When CaSO in Imm2, #44 is calculated with DSH, the calculated Eg (direct) is 4.344 eV.

We ran r2SCAN+SOC on Ta4Ru2NiAl9 in P4mm, #99 and found that its density of states within about 0.4 eV of the Fermi energy is 0.621 states/eV per atom.

We ran HSE06 on Ta2O5 in C2/m, #12 and found that its calculated Eg is 4.7 eV. Experimentally, Ta2O5 (phase not stated) has a band gap of 4.0 eV.

When Ti2Sn in P63/mmc, #194 (+1.5% [11-20] uniaxial strain) is calculated with PET-MAD-S 1.6 (machine-learned potential), the ΔE vs. the undeformed cell is 1.952 meV atom⁻¹ and the uniaxial normal stress (compression negative) is 2.268 GPa.

When LaYCu2O4 in P-3m1, #164 is calculated with HSE06, the calculated Eg is 3.9 eV.

When CsErCdSe3 in Cmcm, #63 is calculated with PET-OMat-S (machine-learned potential) (remark: without LO-TO splitting), the maximum zone-center phonon frequency (no LO-TO splitting) is 202 cm⁻¹.

When LaGa2 in P6/mmm, #191 is calculated with r2SCAN, the lowest zone-center optical phonon frequency (negative if imaginary) is 53.34 cm⁻¹.

When CaZnAs in C2/m, #12 is calculated with SevenNet-l3i5+D3(BJ) (machine-learned potential), the B0 is 53 GPa.

When AlO in P41212, #92 (same cell size and shape as GaO) is calculated with HLE17 (remark: doubtful), the average electron effective mass is 0.95 m0.

When V3Mn2Al in P4/mmm, #123 is calculated with PET-OMat-S (machine-learned potential), the Hill shear modulus is 77.54 GPa, the aggregate Young's modulus Y (VRH) is 203.0 GPa, the second-order elastic constant C11 is 322.1 GPa, the second-order elastic constant C12 is 101.8 GPa, the second-order elastic constant C13 is 143.4 GPa and the second-order elastic constant C33 is 198.5 GPa.

We ran PBEsol on Sc2Nb2Fe2SiGe3 in Cm (-1.5% biaxial strain in the (100) plane) and found that its density of states within about 0.2 eV of the Fermi energy is 0.693 states/eV per atom, its ΔE vs. the undeformed cell is 6.007 meV atom⁻¹ and its mean in-plane normal stress in the tension-positive convention is -4.237 GPa.

When HfZr2O in C2, #5 (pressurized to 6 GPa) is calculated with r2SCAN, the mean atomic volume is 17 Å³/atom.

We ran r2SCAN on Zr5VC6 in C2/m (-0.75% biaxial strain in the (001) plane) and found that its mean atomic volume is 12 Å³/atom.

When C6H6N2O4S in Cc, #9 is calculated with SevenNet-0+D3(BJ) (machine-learned potential), the mean atomic volume is 10 Å³/atom. When it is measured, the volume is 10.65 Å³/atom (291 K, diffraction).

We ran PBEsol on CrTa4ZrB6 in P2/m, #10 and found that its mean atomic volume is 12 Å³/atom.

We ran LDA on La2YBiTe2 in Imm2, #44 (+1.2% [001] uniaxial strain) and found that its density of states within about 0.2 eV of the Fermi energy is 0.515 states/eV per atom.